Simulation summary

Formula, Symmetry, System, Functional, Remark, Result, measured
TiNbN2, "Imma, #74", -, DFT (PBE), -, density of states N(E) averaged over approximately E_F ± 0.4 eV 0.449 states/eV per atom; highest phonon frequency at q = 0 for the cell used in the calculation 579.2 1/cm; energy relative to the P4/mmm ordering -7.469 meV per atom, -
ZrNbN2, "P4/mmm, #123", -, DFT (PBE), -, unit-cell parameter a 3.184 Å; lattice parameter c 4.515 Å; calculated density 7.696 g/cm3; average nearest-neighbor distance 2.251 Å; shortest bond length from N to its first coordination sphere 2.251 Å; maximum distance from N to its first-shell neighbors 2.258 Å, -
MgAg2, Fd-3m, on the lattice of MgCu2, rVV10, -, lowest optical phonon frequency at Γ (imaginary shown as negative) -103.8 1/cm, -
Li2MnV3O8, "R3m, #160", -, MACE-MPA-0 (machine-learned potential), -, stiffness matrix element C44 18.83 GPa; Poisson's ratio (Voigt–Reuss–Hill average) 0.377; longitudinal sound velocity v_l (polycrystalline) 6.793 km s⁻¹; polycrystalline transverse sound velocity 3.021 km s⁻¹; Debye temperature Θ_D from the average sound velocity 455.3 K, -
ScAl3O6, "R3, #146", -, HSE03, -, computed smallest valence-to-conduction band gap at the same k-point 6.902 eV, -
ordered In0.25Ga0.75Te, "P3m1, #156", -, DFT-LDA, without LO-TO splitting, maximum zone-center phonon frequency (no LO-TO splitting) 285 1/cm, -
Ti4CN3, C2/m, -, GFN1-xTB (tight binding), without LO-TO splitting, maximum zone-center phonon frequency (no LO-TO splitting) 538 1/cm, -
ordered Sn0.5Ge0.5N, "Ima2, #46", biaxially strained by -2.25% in the (001) plane, r2SCAN meta-GGA, -, unit-cell parameter a 5.536 Å; lattice parameter b 7.562 Å; lattice parameter c 5.142 Å; calculated density 6.769 g/cm3; average nearest-neighbor distance 1.946 Å; shortest bond length from Ge to its first coordination sphere 1.831 Å, -
Eu5Ga2Al3Sn, "P-6m2, #187", -, PBE+U, -, volume per atom 27.3 Å³/atom, -
Co3Pd, "P-3m1, #164", -3% uniaxial deformation along [0001], DFT (PBEsol), -, unit-cell parameter a 2.582 Å; lattice parameter c 31.70 Å; calculated density 10.28 g/cm3; average nearest-neighbor distance 2.450 Å; shortest bond length from Co to its first coordination sphere 2.379 Å; maximum distance from Co to its first-shell neighbors 2.582 Å, -
cubic double perovskite Ba2YNbO6, -, strained +5.4% in shear between [110] and [001], DFT (PBEsol), -, strain-induced change in total energy 8.868 meV per atom; shear stress τ 3.551 GPa, -
Nb, "Im-3m, #229", -, r2SCAN meta-GGA, -, volume per atom 18.0 Å³/atom, volume = 18.56 Å³/atom (diffraction)
WMoSSe3, P3m1, -2.25% biaxial strain in the (0001) plane, GFN1-xTB (tight binding), -, direction-averaged hole mass m_h (harmonic mean) 1.204 mₑ; strain-induced change in total energy 11.33 meV per atom; average in-plane stress (tensile positive) -4.481 GPa, -
BaCdAsF, "P4/nmm, #129", -, DFT-LDA, doubtful, mean electronic dielectric constant ε_∞ 8.625; zero-frequency electronic refractive index (directional average) 2.937, -
SrBiO2Cl, "Cmcm, #63", -, PBE+D3(BJ), -, computed smallest valence-to-conduction band gap at the same k-point 3.557 eV, band gap = 3.5 eV (powder)
Sc2InYN4, "P4/mmm, #123", -, LDA (VWN), -, computed E_g 0.19 eV, -
CdBr2, -, "sheet, lattice fixed to that of CdCl2", DFT (PBE), without LO-TO splitting, maximum zone-center phonon frequency (no LO-TO splitting) 187 1/cm, -
BaHfTi2O7, "Imma, #74", external pressure of 8 GPa, r2SCAN meta-GGA, -, volume per atom 11.8 Å³/atom, -
ordered ZnSe0.5Te0.5, "Pm, #6", -, r2SCAN meta-GGA, -, unit-cell parameter a 7.205 Å; lattice parameter b 4.172 Å; lattice parameter c 10.19 Å; calculated density 5.485 g/cm3; average nearest-neighbor distance 2.504 Å; β angle of the conventional unit cell 90.20 deg, -
Sr2HfSnO6, "I4/m, #87", -, DFT-LDA, doubtful: it includes the strain energy of another functional's geometry, E_f -3.25 eV atom⁻¹, -
Pt3SSe5, -, "sheet, lattice fixed to that of Sn3SSe5", DFT (PBE), doubtful, conduction band minimum below the vacuum level 4.66 eV, -
Au3AgSn4, "R3, #146", biaxially strained by +0.5% in the (0001) plane, PET-OMAD-S (machine-learned potential), -, strain-induced change in total energy 0.287 meV per atom; average in-plane stress (tensile positive) 0.433 GPa, -
matlockite (PbFCl), P4/nmm, -1.5% biaxial strain in the (001) plane, DFT (PBE), -, lowest optical phonon frequency at Γ (imaginary shown as negative) 39.82 1/cm; mean electronic dielectric constant ε_∞ 4.530; zero-frequency electronic refractive index (directional average) 2.128; Δn (n_e − n_o) -0.162, "unstrained PbFCl (matlockite, P4/nmm): refractive index = 2.1 (at 589 nm)"
Mg6Fe16P7, "Fm-3m, #225", -, DFT (PBE), -, unit-cell parameter a 11.18 Å, -
shandite (Ni3Pb2S2), -, -, r2SCAN meta-GGA, -, E_f -0.39 eV atom⁻¹, -
PtCu4, "Immm, #71", -, EAM (force field), doubtful: it relaxed to a cell whose proportions differ from the given one's by over 8%; without LO-TO splitting, maximum zone-center phonon frequency (no LO-TO splitting) 270 1/cm, -
Al2S3, "Cc, #9", -, PET-OMat-S+D3(BJ) (machine-learned potential), -, E_f -1.15 eV atom⁻¹, "Al2S3 (P61): formation enthalpy = -172.9 kcal/mol, or -1.5 eV/atom (298 K, combustion microbomb calorimetry)"
clausthalite (PbSe), -, external pressure of 1.5 GPa, SevenNet-0 (machine-learned potential), -, volume per atom 29.1 Å³/atom, "PbSe (Fm-3m) at ambient pressure: volume = 28.67 Å³/atom (298 K, diffraction)"
ZrTa4C5, R-3m, +3% biaxial strain in the (0001) plane, PET-OMAD-S (machine-learned potential), -, volume per atom 11.6 Å³/atom, -
YGaAl4N6, "P3m1, #156", -, DFT (PBE), -, direction-averaged hole mass m_h (harmonic mean) 0.907 mₑ, -
Zr4Al3C6, "P6_3/mmc, #194", -3% uniaxial deformation along [0001], MACE-MPA-0 (machine-learned potential), -, volume per atom 12.2 Å³/atom, -
Cd2VAsO7, "C2/m, #12", ordered C2/m structure with 0% unlike-atom pairs, SevenNet-0 (machine-learned potential), -, energy relative to the Cm ordering 9.245 meV per atom, -